Simulation summary

Crystal  Symmetry  Case  experiment  Method  Theoretical band gap Eg [eV]
ordered Ga0.5Al0.5Sb0.5As0.5  Pm  (3,3) superlattice  -  LAK  0.52
ordered Al0.25In0.25Ga0.5Sb  P3m1  (1,1) superlattice  -  HSE  0.19
zinc-blende AlP  F-43m  -  band gap = 2.41 eV (zincblende, 298 K, indirect)  HSE06@PBE  2.35
palladium bromide  C2/c  -  -  GW (G₀W₀@PBE)  1.64
BaAl2Ga2  I4/mmm  (1,1) superlattice  -  PBE+D4  0.00
PtPdSi  I-4m2  -  -  DFT-LDA  0.00
rutile vanadium dioxide  P4_2/mnm  -  VO2 (monoclinic M1, P21/c): band gap = 0.6 eV  LAK  0.00
ordered LiTa0.5Nb0.5O3  R3  -  -  GGA-PBE  3.53
MgHg2Se3  C2  -  -  GGA-PBEsol  0.73
ordered Hf0.5Zr0.5O2  I-4m2  (1,1) superlattice  -  GW (G₀W₀@PBEsol)  5.91
RbAu3PI  P3m1  -  -  HSE06@PBE  0.52
lead(II) bromide  -  2D slab, two monolayers stacked with a 180° twist, bromine above deeper-lying bromine  -  HSE06@PBE  3.53